Simulation summary

ReV<sub>2</sub>WZr<sub>2</sub> (space group C2/m, no. 12) by DFT (PBEsol) → density of states N(E) averaged over approximately E<sub>F</sub> ± 0.2 eV 0.803 states/eV per atom, shear modulus (VRH average) 65.01 GPa, VRH Young's modulus 176.2 GPa
C<sub>3</sub>W<sub>2</sub>Zr<sub>2</sub> (space group R3m, no. 160) by r2SCAN+rVV10 → density of states N(E) averaged over approximately E<sub>F</sub> ± 0.2 eV 0.414 states/eV per atom
HfS<sub>4</sub>Sn (space group I-4, no. 82) by LAK (remark: doubtful: it includes the strain energy of another functional's geometry) → enthalpy of formation -1.00 eV atom⁻¹
AgIn<sub>2</sub> (space group R3m, no. 160), pressure: 2 GPa by DFT (PBE) → computed energy band gap 0.00 eV [measured: AgIn2 (C16, I4/mcm) at ambient pressure: band gap = 0 eV (a metal, no gap)]
matlockite-type ClFSr, under uniaxial strain of -1.5% in the [100] direction by PET-MAD-S 1.6 (machine-learned potential) → average volume per atom 19.8 Å^3/atom [measured: unstrained ClFSr (P4/nmm): volume = 19.74 Å³/atom (diffraction)]
high quartz (O<sub>2</sub>Si) by CHGNet 0.3.0 (machine-learned potential) → average volume per atom 14.1 Å^3/atom [measured: volume = 13.23 Å³/atom (diffraction)]
SeSnTe, 2D sheet by DFT (PBEsol) → density of states N(E) averaged over approximately E<sub>F</sub> ± 0.2 eV 0.655 states/eV per atom
NbSe<sub>2</sub>, 2D sheet, in-plane strain: -1.2%, biaxial by DFT (PBE) → lowest optical-branch frequency at the BZ center (negative for an imaginary mode) 127.1 cm⁻¹
ClLi<sub>4</sub>P (space group R-3m, no. 166), +2% (0001) biaxial strain by GW (G0W0 from PBE) → computed energy band gap 1.89 eV
Bi<sub>2</sub>GeSnTe<sub>5</sub> (space group R3m, no. 160) by HSE06 hybrid DFT (remark: doubtful: the gap is so narrow that the bands may be crossed or inverted) → computed smallest direct gap 0.173 eV
InLiMg<sub>6</sub>O<sub>8</sub> (space group P4/mmm, no. 123) by DFT (PBE) → CBM effective mass 0.38 m_e
O<sub>4</sub>TaY (space group I4<sub>1</sub>md, no. 109) by r2SCAN meta-GGA (remark: doubtful: it includes the strain energy of another functional's geometry) → enthalpy of formation -3.49 eV atom⁻¹ [measured: O4TaY (M' monoclinic, P2/c): formation enthalpy = -2067 kJ/mol (powder, 298 K, oxide melt solution calorimetry with literature oxide enthalpies)]